First-principles data

HSE06 hybrid DFT run on alpha-MnS (space group Fm-3m) finished: computed band gap = 2.9 eV
G0W0 with spin-orbit coupling run on AlGa2N3 (space group Imm2, No. 44) finished: computed band gap = 4.2 eV [experiment: AlGa2N3 (alloy, P63mc): band gap = 4.09 eV (film, photoluminescence peak)]
HSE06 hybrid DFT run on BaCdFP (space group P4/nmm, No. 129) finished: computed band gap = 1.9 eV
r2SCAN meta-GGA run on C5Zr6 (space group C2/m, No. 12) finished: computed band gap = 0.0 eV
r²SCAN+rVV10 run on BaCaMgP2 (space group Cmc21, No. 36) finished: computed band gap = 1.0 eV
r2SCAN meta-GGA run on GaNa3S3 (space group P21/c, No. 14) finished: computed band gap = 3.5 eV
HSE06 hybrid DFT run on B4CrSm (space group Pbam, No. 55) (remark: 4f levels left out) finished: computed band gap = 0.0 eV
HSE06 hybrid DFT run on CaO3Te (space group R-3, No. 148) finished: computed band gap = 4.7 eV
r2SCAN meta-GGA run on Rh4SnZn3 (space group Im-3m, No. 229) finished: computed band gap = 0.0 eV
evGW0 run on CdHgSeTe (space group I212121, No. 24) finished: computed band gap = 0.6 eV
HSE06 hybrid DFT run on Al7N8Y (space group Cm, No. 8) finished: computed band gap = 4.6 eV
HSE06 hybrid DFT run on BaSrZnWO6 (space group I-4) finished: computed band gap = 4.6 eV [experiment: BaSrZnWO6 (Fm-3m): band gap = 3.5 eV (powder, 295 K, diffuse reflectance)]
HSE06 hybrid DFT run on AsCdGePSn (space group P1, No. 1) finished: computed band gap = 0.1 eV
HSE06 hybrid DFT run on ordered Mg0.25Zn0.75O (space group Pmn21, No. 31) finished: computed band gap = 3.2 eV [experiment: Mg0.25Zn0.75O (alloy, P63mc): band gap = 3.83 eV (film, optical absorption)]
HSE06 hybrid DFT run on Hg2PSb3Sn2 (space group C2, No. 5) finished: computed band gap = 0.0 eV
r2SCAN meta-GGA run on Ga4HgSb4Te (space group Cm, No. 8) (remark: without spin-orbit coupling) finished: computed band gap = 0.2 eV
HSE06 hybrid DFT run on InAsSe (space group Pbam) finished: computed band gap = 1.6 eV
PBE0 run on BaY2O4 (space group Pnma) finished: computed band gap = 5.6 eV
vdW-DF3-opt2 run on B4Hf3 (space group Immm, No. 71) finished: computed band gap = 0.0 eV
r2SCAN meta-GGA run on Li2AgPS4 (space group Pmn21) finished: computed band gap = 2.9 eV
r2SCAN meta-GGA run on CuPd6U (space group P4/mmm, No. 123) finished: computed band gap = 0.0 eV
HSE06 hybrid DFT run on BeF4Sr (space group P21/c, No. 14) finished: computed band gap = 10.1 eV
r2SCAN meta-GGA run on Ba3O9Ru2 (space group R-3c, No. 167) finished: computed band gap = 0.0 eV
HSE06 hybrid DFT run on B2O6Rb3Y (space group P-3m1, No. 164) finished: computed band gap = 4.5 eV